Crystal & Space group & observed & Theory & Remark & Result \\
\hline
Cs$_2$KMnF$_6$ & Fm$\bar{3}$m, cubic & - & PBEsol & - & spin moment of Mn 3.13 μB \\
TiFe & Pm-3m & C11 = 310 GPa (B2 (CsCl type), ultrasonic resonance and velocity), C12 = 86 GPa (B2 (CsCl type), ultrasonic resonance and velocity) & vdW-DF2 & - & isotropic shear modulus 87.7 GPa; isotropic Young's modulus 225 GPa; isotropic Poisson's ratio 0.284; elastic constant C11 344 GPa; elastic constant C12 89.5 GPa; elastic constant C13 89.5 GPa \\
Heusler-type Mn$_3$Si & - & a = 5.728 Å (DO3, powder, X-ray diffraction) & PBEsol & - & lattice constant a 5.551 Å \\
TiOCl & Pmmn, orthorhombic & bulk modulus = 31 GPa (orthorhombic layered oxyhalide, ambient-pressure phase, 300 K, synchrotron x-ray powder diffraction) & r2SCAN & - & bulk modulus 30 GPa \\
Cs$_2$AgBiBr$_6$ double perovskite & - & Cs2AgBiBr6 (Fm-3m): smallest direct gap = 2.5 eV (film, optical absorption) & vdW-DF2 & - & calculated least direct gap 2.21 eV \\
monoclinic Cu2GeS3 & Cc & - & rev-vdW-DF2 & - & isotropic shear modulus 32.5 GPa; isotropic Young's modulus 85.4 GPa; isotropic Poisson's ratio 0.312; elastic constant C11 132 GPa; elastic constant C12 52.8 GPa; elastic constant C13 45.4 GPa \\
chalcopyrite AgGaS$_2$ & - & a = 5.757, c = 10.304 Å (X-ray diffraction) & SCAN & - & lattice constant a 5.733 Å; lattice constant c 10.399 Å \\
Mg$_7$Si$_4$O$_{14}$(OH)$_2$ & C2, monoclinic & - & MS2 & - & isotropic shear modulus 94.5 GPa; isotropic Young's modulus 233 GPa; isotropic Poisson's ratio 0.235 \\
rock-salt YbSe & Fm-3m & bulk modulus = 61 GPa & PBE+D3 & - & bulk modulus 57 GPa \\
Heusler Ni$_2$NbGa & Fm$\bar{3}$m, cubic & - & optB86b-vdW & - & volume 13.2 Å³ per atom \\
A15 Nb$_3$Al & - & - & vdW-DF-cx & - & volume 17.1 Å³ per atom \\
BaGa$_2$Ge$_2$O$_8$ & P2$_1$/c, monoclinic & - & LDA & - & formation energy -2.29 eV per atom \\
β-SeCl$_4$ & - & volume = 27.18 Å³/atom (diffraction) & PBEsol & - & volume 30.1 Å³ per atom \\
NaMnF$_3$ & Pnma, orthorhombic & - & rVV10 & - & spin moment of Mn 4.12 μB \\
NiWO$_4$ & P2/c, monoclinic & ordered moment = 2.25 μB (for Ni, by neutron diffraction, on a single crystal) & revPBE+D3 & D3 may have made this false & spin moment of Ni 1.51 μB \\
KCu$_4$AsS$_4$ & P2$_1$, monoclinic & - & r²SCANh & - & calculated band gap 2.17 eV \\
Bi$_2$O$_2$Se & I4/mmm, tetragonal & formation enthalpy = -438 kJ/mol (give or take 0.035, at 298 K, from decomposition pressures) & B3LYP & - & formation energy -0.88 eV per atom \\
cubic Y$_2$O$_3$ & - & C44 = 74.6 GPa (cubic) & revTPSS & - & elastic constant C33 210 GPa; elastic constant C44 70.7 GPa; elastic constant C66 70.7 GPa \\
Th3P4-type La$_3$Te$_4$ & - & volume = 31.79 Å³/atom (diffraction) & PBE & - & volume 32.5 Å³ per atom \\
CuSCN & Pbca, orthorhombic & CuSCN (phase not stated): band gap = 3.5 eV & HSE06 & - & calculated band gap 3.69 eV \\
C16 CuAl$_2$ & - & - & revPBE & - & elastic constant C33 168 GPa; elastic constant C44 25.4 GPa; elastic constant C66 40.0 GPa \\
Re$_3$B & Cmcm, orthorhombic & - & PBE & - & formation energy -0.21 eV per atom \\
ZrSiS & P4/nmm & volume = 16.95 Å³/atom (diffraction) & revPBE+D3 & - & volume 16.2 Å³ per atom \\
KSbSe$_2$ & P$\bar{1}$, triclinic & - & r²SCANh & - & calculated least direct gap 2.24 eV \\